Q: What does GGA-PBEsol give for Zn substituting for In in Au3AgIn (P3m1) (1 in 6) (remark: doubtful)?
A: The electronic DOS in a window of about ±0.4 eV centered on the Fermi energy is 0.297 states/eV per atom.

Q: What does PBE0@PBE give for the (11-20) face of wurtzite beryllium oxide (P6_3mc) (5.4 Å thick)?
A: The VBM depth below vacuum is 9.07 eV.

Experimentally, the (111) surface of Pd (Fm-3m) has a work function of 5.67 eV ((111) face, from a review of measurements).
Task: estimate the GGA-PBEsol result for the (111) face of fcc palladium (13.7 Å thick).
Answer: work function 5.39 eV

Q: What does GGA-PBE give for a V_{C}⁰ center (next to 4 Hf and 2 Zr) in C3 Hf3 N1 Zr1 (Pmmm) (32-atom simulation cell, with respect to the elemental phases)?
A: The formation energy is 1.33 eV.

Task: estimate the GGA-PBEsol result for an As_{Ge} center (site 1 of 2) in Ge2 Si3 Sn1 (P3m1) (12.5% As substitution).
Answer: lattice parameter along the a axis 4.050 Å, cell length c 9.778 Å, average distance from the impurity site to the 4 nearest atoms 2.497 Å and ΔV/V (per-atom volumes) 0.104 %

In the lab, AlAs (F-43m) shows an ionisation energy of 6 eV.
Task: estimate the r²SCAN result for the (10-10) face of wurtzite aluminum arsenide (P6_3mc) (3.5 Å thick).
Answer: VBM depth below vacuum 5.91 eV

Task: estimate the PBE+D3(BJ) result for an I_{S} center (site 3 of 4) in S2 Se2 Ti1 Zr1 (P3m1) (1 out of 12).
Answer: electronic DOS in a window of about ±0.4 eV centered on the Fermi energy 0.295 states/eV per atom

Q: What does Stillinger-Weber (force field) give for ZnCd3S4 (P-43m)?
A: The θD^el is 331.0 K.

Q: What does HSE06+D3(BJ) give for O4 Sn1 Ti1 (Cmmm)?
A: The computed maximum gap around the Fermi energy is 3.404 eV and the computed energy gap between occupied and unoccupied states is 3.404 eV.

Q: What does GGA-PBEsol give for Mo1 Ni1 Pt1 (Imm2)?
A: The lattice parameter along the a axis is 2.696 Å, the lattice constant b is 3.756 Å, the cell length c is 7.983 Å, the theoretical density is 14.37 g/cm^3, the mean distance to the closest neighbouring atom is 2.620 Å and the smallest interatomic separation is 2.612 Å.

Task: estimate the SCAN result for a Mg_{Cu} center in Ca1 Cu1 P1 (P6_3/mmc) (1 out of 8) (remark: doubtful: it includes the strain energy of another functional's geometry).
Answer: substitution energy 1.11 eV

Q: What does DFT-LDA give for a Si_{Hf}⁰ center in HfSiO4 (hafnium silicate) (I4_1/amd) (36-atom simulation cell, with respect to the elemental phases) (remark: doubtful: it includes the strain energy of another functional's geometry)?
A: The formation energy is 7.12 eV.